Simulation summary

Calculations on Cu$_{3}$Ru$_{2}$ (I4/mmm, no. 139) with HSE06 yield an atomic volume of 12.6 Å^3/atom.
Calculations on BLaN$_{2}$ (R$\bar{3}$m, no. 166) (-1.5% (10$\bar{1}$0) biaxial strain) with r2SCAN yield an atomic volume of 16.5 Å^3/atom. Experimentally, unstrained BLaN2 (P-1) has a volume of 12.64 Å³/atom (diffraction).
Calculations on AlB2-type zirconium diboride with SevenNet-l3i5 (machine-learned potential) yield an atomic volume of 10.4 Å^3/atom. Measurements on ZrB2 (P6/mmm) find a volume of 10.18 Å³/atom (diffraction).
With PBEsol, we obtain for LaGe2NbO8 (I-4) an atomic volume of 11.2 Å^3/atom.
Calculations on N$_{8}$Sc$_{5}$Y$_{3}$ (P4mm, no. 99) with PBEsol yield an atomic volume of 12.4 Å^3/atom.
With LDA, we obtain for ordered PbSe$_{0.5}$S$_{0.25}$Te$_{0.25}$ (Cmmm, no. 65) an atomic volume of 27.9 Å^3/atom.
With optB88-vdW, we obtain for ordered Hf$_{0.5}$Zr$_{0.5}$GeAs (P4mm, no. 99) an atomic volume of 19.4 Å^3/atom.
Calculations on CCs (Immm, no. 71) with BEEF-vdW yield an atomic volume of 37.2 Å^3/atom.